Calculated properties

formula & symmetry & theory & result & lab value \\
\hline
HoN & Fm-3m & DFT (PBE) & volume 14.5 Å³ per atom & volume = 14.47 Å³/atom (diffraction) \\
cubic CsRbNaSb & F4̄3m, No. 216 & r2SCAN+rVV10 & magnetic moment 0.00 μB per atom & - \\
hexagonal NiMn₂P₃O₉F₃ & P6₃mc, No. 186 & r2SCAN+rVV10 & theoretical band gap 2.10 eV & - \\
chalcopyrite CuGaSe2 & I-42d & a Pourbaix diagram (r2SCAN, with tabulated energies of ions and oxides) & largest share of its atoms other than O and H that dissolve or leave as gas at pH 1 from −0.7 to 0.7 V 100 %; volume of the solids with oxygen that it turns into where it is least stable at pH 1 from −0.7 to 0.7 V, over its own 0.0; largest driving force to decompose in water at pH 1 from −0.7 to 0.7 V 0.70 eV per atom & - \\
tetragonal Mn₂Ni₄AlSb & P4/mmm, No. 123 & r2SCAN meta-GGA & volume 12.8 Å³ per atom & - \\
orthorhombic LiBO₂ & Cmc2₁, No. 36 & r2SCAN meta-GGA & electronic permittivity by r2SCAN 2.43 & - \\
tetragonal Li₂MoO₄ & I4̄2d, No. 122 & r2SCAN meta-GGA & magnetic moment 0.00 μB per atom & - \\
monoclinic AgTeO₃ & P2₁/m, No. 11 & HSE06 hybrid DFT & formation energy -0.68 eV per atom & - \\
hexagonal Li₅CuAs₂ & P6̄m2, No. 187 & r2SCAN+rVV10 & volume 15.1 Å³ per atom & - \\
cubic CsPaO₃ & Pm3̄m, No. 221 & r2SCAN meta-GGA & magnetic moment 0.00 μB per atom & - \\
orthorhombic K₃CuGe₄ & Pmmn, No. 59 & DFT (PBE) & volume 30.2 Å³ per atom & - \\
La3Au3Sb4 & I-43d & HSE06 hybrid DFT & theoretical band gap 0.91 eV & band gap = 0.15 eV (polycrystal, optical reflectivity) \\